Computed values

hybrid DFT (HSE06) run on PbIrNb (F-43m, No. 216) finished: V/N = 20.4 Å³/atom
SOGGA run on InGa2AlAs4 (Pmm2) finished: V/N = 23.8 Å³/atom
SG4 run on elpasolite LuNaCs2F6 finished: V/N = 18.3 Å³/atom
DFT (r2SCAN) run on InGa5Sb6 (P3m1), -1% biaxial strain in the (10-10) plane finished: V/N = 29.4 Å³/atom
GAM run on TiSiO4 (titanium orthosilicate) (P63mc, No. 186) finished: V/N = 20.6 Å³/atom
hybrid DFT (HSE06) run on Ta2Ba2O7 (Imma, No. 74) finished: V/N = 14.8 Å³/atom
DFT (r2SCAN) run on WTaNbMo3 (Cmm2) finished: V/N = 16.4 Å³/atom
rVV10 run on Sb2OSTe (C2/m, No. 12) finished: V/N = 25.9 Å³/atom
DFT (r2SCAN) run on Ga2BaSe4 (I4/m, No. 87) finished: V/N = 29.0 Å³/atom
DFT (LDA) run on BaGeO (R-3m, No. 166) finished: V/N = 23.4 Å³/atom
DFT-PBEsol run on Rh4Eu2AsP3 (Amm2, No. 38) finished: V/N = 16.0 Å³/atom
optPBE-vdW run on CuV (P21/m, No. 11) finished: V/N = 12.7 Å³/atom
DFT (r2SCAN) run on RuRb4O4 (C2/m, No. 12) finished: V/N = 21.2 Å³/atom
HSE06+D3 run on orthorhombic silicon disulfide finished: V/N = 26.1 Å³/atom; vs experiment: volume = 24.65 Å³/atom (diffraction)
DFT (LDA) run on Mg2CdO3 (P-3m1), -1.6% biaxial strain in the (10-10) plane finished: V/N = 10.1 Å³/atom
DFT (LDA) run on Zn4As2IBr (I-4, No. 82), +1.6% biaxial strain in the (100) plane finished: V/N = 25.1 Å³/atom
N12 run on WMoO6 (R3m), at 6 GPa finished: V/N = 13.4 Å³/atom
mBEEF run on TiLiNaF6 (P312, No. 149) finished: V/N = 11.4 Å³/atom
PET-MAD-S 1.6 (machine-learned potential) run on Hf3Rh2Cu (P4/mmm) finished: V/N = 17.1 Å³/atom
DFT-PBEsol run on MoVGe4 (C2/m, No. 12) finished: V/N = 14.6 Å³/atom
DFT-PBEsol run on PbMoF6 (R-3) finished: V/N = 18.9 Å³/atom
optPBE-vdW run on AgCo2Ti3 (P4/mmm, No. 123) finished: V/N = 14.7 Å³/atom
DFT (r2SCAN) run on Al5P2As2Sb (R3m), at 3 GPa finished: V/N = 22.3 Å³/atom
r2SCAN+SOC run on Sc4Ag4AlIn3 (Imm2) finished: V/N = 20.3 Å³/atom